DFT results

With rev-vdW-DF2, we obtain for ordered Ga0.5In0.5P0.5Sb0.5 (R3m) (ε_[0001] = -1.6%, uniaxial) a calculated energy band gap of 0.00 eV.
With HSE06@PBE, we obtain for LiGaO2 (lithium gallium oxide) (P4/mmm) (ε_[001] = -0.8%, uniaxial) a calculated energy band gap of 3.39 eV. In experiments on unstrained LiGaO2 (Pna21), the band gap is 5.6 eV (powder, optical band gap).
With DFT-PBE, we obtain for β-germanium(IV) nitride (ε_[1-100] = +1.5%, uniaxial) a calculated energy band gap of 1.48 eV.
With HSE03, we obtain for ordered PbHf0.5Ti0.5O3 (R3m) a calculated energy band gap of 3.83 eV.